DFT-PBEsol gives rocksalt CsCl (-1% (001) biaxial strain) a computed band gap of 4.89 eV. Measurements on unstrained CsCl (CsCl type, Pm-3m) find a band gap of 8.3 eV (mostly low-temperature values).
MACE-MPA-0 (machine-learned potential) gives K2TaSbO6 in P4/mmm (remark: without LO-TO splitting) a highest zone-center phonon of 771 cm-1.
PET-OMAD-S (machine-learned potential) predicts that Au3Ga3Bi2 in Pmm2 (remark: without LO-TO splitting) has a highest zone-center phonon of 213 cm-1.
DFT-PBE gives Sc3InN4 in #12 (+0.8% (100) biaxial strain) a lattice constant a of 10.64 Å, a lattice constant b of 3.265 Å, a lattice constant c of 5.637 Å, a density of 5.261 g/cm³, a mean distance to the nearest neighbour of 2.252 Å and a shortest distance from In to its first shell of neighbours of 2.346 Å.
DFT-PBEsol predicts that V2O2Se in I41md has a formation energy of -1.52 eV/atom.
DFT-PBE predicts that 4H-SrMnO3 in P63/mmc (-3% biaxial strain in the (0001) plane) (remark: not the ground state) has a strain normal to the (0001) plane of 1.564 %.
vdW-DF-cx gives simple cubic Bi in Pm-3m a volume of 34.2 Å³/atom. In the lab, Bi (R-3m) shows a volume of 35.38 Å³/atom (diffraction).
PET-OMat-S (machine-learned potential) predicts that Sn2CGe in #156 (uniaxially strained by -1% along [0001]) has a volume of 22.7 Å³/atom.
DFT-PBEsol gives W3MoCrN5 in #156 (uniaxially strained by +1% along [0001]) a density of states within about 0.2 eV of the Fermi level of 0.634 states/eV per atom, a spin polarisation near the Fermi level of 11.52 %, an energy relative to the unstrained cell of 1.882 meV/atom and a uniaxial stress, positive in tension of 6.760 GPa.
DFT-r2SCAN predicts that hcp Ti (uniaxially strained by +0.5% along [1-100]) (remark: without LO-TO splitting) has a highest zone-center phonon of 170 cm-1.
SevenNet-l3i5 (machine-learned potential) predicts that AgInPCl in P-6m2 (at 6 GPa) has a volume of 23.7 Å³/atom.
DFT-r2SCAN gives Hf2Ti2VN5 in C2/m (+2% biaxial strain in the (001) plane) a computed band gap of 0.00 eV.
PW91 gives a sheet of ZrSeTe a density of states within about 0.2 eV of the Fermi level of 0.213 states/eV per atom.
DFT-PBE predicts that BN in F-43m (at 6 GPa) has an electron effective mass of 0.39 m_e.
DFT-PBEsol gives NiIn3 in Immm a density of states within about 0.2 eV of the Fermi level of 0.446 states/eV per atom and a mean Fermi velocity of 8.669 10⁵ m/s.
DFT-PBEsol gives WS3 in #191 a density of states within about 0.4 eV of the Fermi level of 0.523 states/eV per atom.
DFT-PBE predicts that Pb2HfSnO6 in #99 (at a pressure of 10 GPa) (remark: doubtful) has a lattice constant c of 8.154 Å.
DFT-PBE gives TiSiO4 in #216 (shear strain of +3.6% between the [110] and [001] directions) (remark: without LO-TO splitting) a highest zone-center phonon of 1053 cm-1.
DFT-PBEsol predicts that Ag3In3N2Bi2 in P4mm has a density of 9.001 g/cm³, a mean distance to the nearest neighbour of 2.406 Å, a lattice constant a of 4.402 Å, a lattice constant c of 10.61 Å and a mean distance from the Ag site to its 2 nearest neighbours of 2.240 Å.
GLLB-SC predicts that SnGeSiN4 in Cm (+1% biaxial strain in the (001) plane, other dimensions held) has a computed smallest direct gap of 2.174 eV.
WC gives TaSiC2 in #156 a density of states within about 0.2 eV of the Fermi level of 0.487 states/eV per atom and a mean Fermi velocity of 3.317 10⁵ m/s.
WC gives Sr2ZrRuO6 in C2/m (-2.4% uniaxial strain along [001]) a density of states within about 0.2 eV of the Fermi level of 0.267 states/eV per atom, a spin polarisation near the Fermi level of -94.54 % and a largest spin moment on one atom of 1.316 μB.
optB88-vdW+U gives HfNbTiO6 in #44 a computed band gap of 0.57 eV.
SevenNet-l3i5 (machine-learned potential) predicts that KCuMoN2 in #115 (uniaxially strained by -0.5% along [100]) has a volume of 16.6 Å³/atom.
rev-vdW-DF2 predicts that MoVS4 in #187 (ε = +2% along [1-100], all other strain components zero) has a magnetic moment of 0.12 μB/atom.
HSE06@PBE gives SnGe3S2Se2 in #6 ((001)-plane biaxial strain: +1.6%, cell clamped out of plane) a computed smallest direct gap of 1.615 eV.
DFT-PBE predicts that Ga3PNSb in P3m1 has a lowest optical phonon at the zone centre (negative if imaginary) of 43.37 cm⁻¹.
HSE06@PBE predicts that SrAl4O7 in #15 (ε = -3.6% along [100], all other strain components zero) has a computed smallest direct gap of 5.747 eV. In the lab, SrAl4O7 (C2/c) shows an optical gap of 5.11 eV (powder, doped with 15% Dy3+, combustion synthesis, UV absorption).
DFT-PBE gives Cs2PbSnCl6 in P4/m (-3% uniaxial strain along [110], other dimensions held) an electron effective mass of 0.26 m_e.
DFT-PBEsol gives In5P2AsSb2 in #8 a formation energy of -0.12 eV/atom.
SevenNet-0 (machine-learned potential) gives La6ZnInC2 in #123 a volume of 28.4 Å³/atom.
DFT-PBEsol predicts that La4YLuO9 in #8 (-0.5% (100) biaxial strain) has a hole mass (harmonic mean over directions) of 2.070 m_e, an energy relative to the unstrained cell of 0.355 meV/atom and a mean in-plane stress, positive in tension of -0.650 GPa.